First-principles data

r²SCAN+U predicts that IrVO$_5$ (Pnma) has a heat of formation of -1.54 eV atom⁻¹.
r²SCAN gives FeCo6Al5 (Cmmm) a heat of formation of -0.46 eV atom⁻¹.
r²SCAN gives MnPd15Au4 (P4/mmm) a heat of formation of -0.12 eV atom⁻¹.
r²SCAN+U gives Sm2MgTiO6 (P21/c) a heat of formation of -3.61 eV atom⁻¹.
r²SCAN gives Zr$_2$Ir$_3$In$_2$ (R-3m) a heat of formation of -0.73 eV atom⁻¹.
r²SCAN gives WRh2Zn (P4/mmm) a heat of formation of -0.35 eV atom⁻¹.
r²SCAN predicts that ScTi2N2 (Immm) has a heat of formation of -1.70 eV atom⁻¹.
r²SCAN predicts that HgTh$_2$N$_2$ (I4/mmm) has a heat of formation of -1.51 eV atom⁻¹.
r²SCAN gives Nb$_2$NiAs (P2$_1$/m) a heat of formation of -0.54 eV atom⁻¹.
When MnMoO4 (C2/m) is measured, the formation enthalpy is -1190 kJ/mol (298 K, thermochemical tables). r²SCAN+U gives alpha-MnMoO$_4$ a heat of formation of -2.05 eV atom⁻¹.
r²SCAN predicts that Ni5Al2Ge (I4/mmm) has a heat of formation of -0.40 eV atom⁻¹.
r²SCAN predicts that Ag2Si (Fm-3m) has a heat of formation of 0.28 eV atom⁻¹.
r²SCANh gives SrMn$_2$P$_2$ (I4/mmm) a heat of formation of -1.01 eV atom⁻¹.
r²SCAN gives Mn2Mo3O8 (P63mc) a heat of formation of -2.10 eV atom⁻¹.
Experiment gives CrP (Pnma) a formation enthalpy of -124.2 kJ/mol (298.15 K, chemical vapour transport equilibria). r²SCAN predicts that MnP-type CrP (Pnma) (spin polarization neglected) has a heat of formation of -0.43 eV atom⁻¹.
HSE06+D3 gives Bi$_2$Te$_2$S (R-3m) a heat of formation of -0.32 eV atom⁻¹.